Simulation summary

1. HfCoGa5 [P4/mmm]: DFT-LDA calculated band gap 0.0 eV
2. Pt₂Pd₃ [I4/mmm], (110)-plane biaxial strain: +1%: EAM (force field) lowest optical phonon at the zone centre (negative if imaginary) 59.67 cm⁻¹
3. HfTa2 [P-62m]: DFT-LDA density of states within about 0.2 eV of the Fermi level 1.471 states/eV per atom
4. 2H-WSe2 [P63/mmc], +1.5% uniaxial strain along [11-20]: rev-vdW-DF2 lowest optical phonon at the zone centre (negative if imaginary) 21.85 cm⁻¹, mean lattice thermal conductivity at 300 K 33.55 W/(m K), lattice thermal conductivity across the c axis at 300 K 49.23 W/(m K), lattice thermal conductivity along the c axis at 300 K 2.198 W/(m K), mean lattice thermal conductivity at 300 K with a single isotope of each element 35.89 W/(m K); vs experiment: unstrained WSe2 (P63/mmc): thermal conductivity = 2 W/(m K) (along c, bulk), thermal conductivity = 40 W/(m K) (in the basal plane, 295 K, time-domain thermoreflectance), thermal conductivity = 2.2 W/(m K) (along c, 295 K, time-domain thermoreflectance)
5. Y₃InN [Pm3̄m], (001)-plane biaxial strain: +2.25%: r²SCAN+SOC calculated band gap 0.0 eV
6. Ba₄Zn₃AgGe₄ [I4̄2m]: r2SCAN meta-GGA volume 27 Å³/atom
7. Nb3C2 [P-3m1]: r2SCAN meta-GGA resistivity times mean free path, ρλ (along c) 18.58 10⁻¹⁶ Ω m²
8. Rb2Pt3Se4 [Fmmm]: PET-OMat-S (machine-learned potential) bulk modulus 19 GPa